Computed values

Crystal, Space group, Case, measured, Theory, Remark, Result
Sb2Te3, "Pnma, orthorhombic", -, Sb2Te3 (R-3m): bulk modulus = 40 GPa (equation of state with B' = 4.0), PBE+D3(BJ), -, bulk modulus B 28 GPa
cubic GeSe, -, -, GeSe (Pnma): bulk modulus = 37.9 GPa, PET-MAD-S 1.6 (machine-learned potential), -, bulk modulus B 58 GPa
K2TaNbO6, "Fm-3m, cubic", -, -, AM05, -, calculated minimum direct energy gap 1.795 eV
Fe5CoB6, Amm2, "+3.6% biaxial strain in the (100) plane, other dimensions held", -, PET-OMat-S (machine-learned potential), -, E(ε) − E(0) 32.41 meV/atom; average in-plane stress (tensile positive) 16.56 GPa
ordered Ga0.75Al0.25N, "Cm, monoclinic", -, -, revPBE, -, average volume per atom 12.0 Å3/atom
B2 CoSi, -, -, -, DFT-PBE, -, magnetization M 0.30 μB per atom
ZrGeSi4N8, "Pm, monoclinic", "-3.6% (001) biaxial strain, out-of-plane dimension fixed", -, GFN1-xTB (tight binding), -, E(ε) − E(0) 34.34 meV/atom; average in-plane stress (tensile positive) -13.66 GPa
MoIrCoNi, "Pmmm, orthorhombic", using the NbIrCoNi cell parameters, -, DFT-PBE, -, N(E) within ~0.2 eV of E_F 1.218 states/eV per atom; ⟨v_F⟩ 2.251 10⁵ m/s; spin polarization near the Fermi level -9.49 %; maximum spin magnetic moment on a single atom 0.416 μ_B
InGaAl2N4, P-6m2, at 6 GPa, -, HSE06@PBE, -, calculated minimum direct energy gap 3.135 eV
MgZnAl4O8, F-43m, -, -, PW91, -, average volume per atom 9.8 Å3/atom
CoNiGeSi, "P21/m, monoclinic", -, -, DFT-PBE, -, N(E) within ~0.2 eV of E_F 0.362 states/eV per atom
In3Ga2AlP6, "P3m1, trigonal", +2.4% biaxial strain parallel to (0001), -, GFN1-xTB (tight binding), -, average volume per atom 24.8 Å3/atom
Sn2SiC, "Pmm2, orthorhombic", using the Ge2SiC cell parameters, -, DFT (r2SCAN), -, N(E) within ~0.2 eV of E_F 0.204 states/eV per atom; ⟨v_F⟩ 9.682 10⁵ m/s
InNbO2, "R-3m, rhombohedral", using the ErNbO2 cell parameters, -, DFT-PBEsol, doubtful, N(E) within ~0.2 eV of E_F 0.750 states/eV per atom
double perovskite Ba2CoMoO6, -, under 4.5 GPa pressure, -, DFT-PBEsol, -, magnetization M 0.30 μB per atom
AlTaO4, Pbcn, -, -, DFT (r2SCAN), -, calculated band gap E_g 3.91 eV